Calculated properties

VPt (space group P4/mmm); MS2; V/N 13.9 Å³/atom; vs measured: volume = 14.08 Å³/atom (diffraction)
ordered LiMgSb0.5P0.5 (space group P4mm); LDA; V/N 20.3 Å³/atom
Cr2 Mo1 Nb2 Ta1 (space group Cmmm), ε_biax = -2.4% in the (010) plane; HSE06 (remark: without LO-TO splitting); maximum zone-center phonon frequency (no LO-TO splitting) 302 cm-1
Ca2 N2 Sr1 (space group P-3m1); HLE17; calculated electronic band gap 2.44 eV
Co1 Hf1 Ni1 Zr1 (space group Amm2), ε_biax = +2% in the (001) plane; AM05; average DOS within approximately ±0.2 eV of the Fermi level 0.767 states/eV per atom; Fermi-surface average of v_F 3.151 10⁵ m/s
Nb2Co (space group I4/mmm); WC; average DOS within approximately ±0.2 eV of the Fermi level 1.011 states/eV per atom; Fermi-surface average of v_F 2.968 10⁵ m/s; spin polarization near E_F -14.49 %; highest spin magnetic moment among all atomic sites 0.626 Bohr magnetons
Cl4 Co4 O1 S3 (space group P3m1); r2SCAN+rVV10; bulk modulus K 44 GPa
Fe1 Ti2 V3 (space group R-3m); revTPSS; calculated electronic band gap 0.00 eV
Br2 Ge1 I1 (space group C2/m), pressure: 2 GPa; RS-DDH; calculated electronic band gap 3.70 eV
Hf1 N3 Nb1 Zr1 (space group P3m1), ε_biax = -2.25% in the (0001) plane; HSE03; average DOS within approximately ±0.2 eV of the Fermi level 0.287 states/eV per atom; average in-plane stress (tensile positive) -10.81 GPa
Nb1 Te4 W1 (space group Cm); HSE06; average DOS within approximately ±0.2 eV of the Fermi level 0.323 states/eV per atom
In1 O1 Sn3 (space group Pm-3m); PBEsol; average DOS within approximately ±0.4 eV of the Fermi level 0.362 states/eV per atom; highest Gamma-point phonon wavenumber of the calculated cell 264.7 cm-1
Cu2 Ga1 Mg1 (space group P4/mmm); r2SCAN; ρ 6.599 g/cm3; average nearest-neighbor distance ⟨d_NN⟩ 2.631 angstrom; unit cell dimension a 4.136 angstrom; c lattice constant 3.253 angstrom; average distance from the Cu site to its 12 nearest neighbors 2.729 angstrom
As1 In3 N1 Sb1 (space group P3m1), uniaxially strained by -0.5% along [1-100]; PBEsol (remark: doubtful); direction-averaged Drude plasma frequency 2.146 eV
AlB2 (space group P6/mmm); LDA; average DOS within approximately ±0.4 eV of the Fermi level 0.123 states/eV per atom; direction-averaged Drude plasma frequency 9.061 eV; bare in-plane plasma frequency ω_p,ab 8.428 eV; bare c-axis plasma frequency ω_p,c 10.21 eV; (ρλ)_avg over directions 8.977 10⁻¹⁶ Ω m²; ab-plane ρ × λ 10.70 10⁻¹⁶ Ω m²
cubic BaZrO3, uniaxially strained by +1% along [001]; r2SCAN; V/N 15.0 Å³/atom; vs measured: unstrained BaZrO3 (Pm-3m): volume = 14.73 Å³/atom (diffraction)
YZn2Ge (space group P4/mmm); LDA (remark: without LO-TO splitting); maximum zone-center phonon frequency (no LO-TO splitting) 242 cm-1
Ag1 Au2 Zn1 (space group P4/mmm), pressure: 9 GPa; r2SCAN; softest optical mode frequency at q = 0 (negative if unstable) 73.51 cm-1
Ba2 Pd6 Sn3 Sr1 (space group C2/m); BLYP; ΔH_f -0.73 eV atom⁻¹
Ca1 Cd7 O8 (space group P3m1); r2SCAN; ΔH_f -1.41 eV atom⁻¹
Au1 Ga1 Mn1 (space group P63/mmc); r2SCAN; ΔH_f -0.27 eV atom⁻¹
GaAlAsSb (space group Pmc21); PET-OMAD-S (machine-learned potential); ΔH_f -0.22 eV atom⁻¹
Co1 Nb3 (space group Fm-3m); PBEsol; V/N 15.5 Å³/atom
InAl3PSb3 (space group Pmm2); OFR2; calculated direct gap E_g,dir 0.701 eV
Hf3 Nb1 Sn2 (space group Amm2); PBEsol (remark: doubtful: it relaxed to a cell whose proportions differ from the given one's by over 8%); bulk modulus K 130 GPa
InSn (space group Pm-3m); MACE-MPA-0 (machine-learned potential); V/N 27.3 Å³/atom
V2AlC MAX phase (space group P63/mmc), +4.5% uniaxial strain along [1-100]; HISS; softest optical mode frequency at q = 0 (negative if unstable) 117.1 cm-1
Ni3 Ru1 Si8 (space group Pm-3m), ε_biax = +2.4% in the (001) plane; HSE06; average DOS within approximately ±0.4 eV of the Fermi level 0.178 states/eV per atom
N1 Zr2 (space group Pnnm); HSE12s+SOC (remark: doubtful: it includes the strain energy of another functional's geometry); energy relative to the P42/mnm phase 0.04 meV per atom
Ba2AuIn3 (space group Cm); vdW-DF-C09; average DOS within approximately ±0.2 eV of the Fermi level 0.669 states/eV per atom
rhombohedral GeTe, ε_biax = -0.8% in the (10-10) plane; LDA; E_strain 1.087 meV per atom; average in-plane stress (tensile positive) -0.790 GPa
Co1 Ga1 Ge1 (space group P4/nmm); r2SCAN; total magnetic moment per atom 0.22 μ_B/atom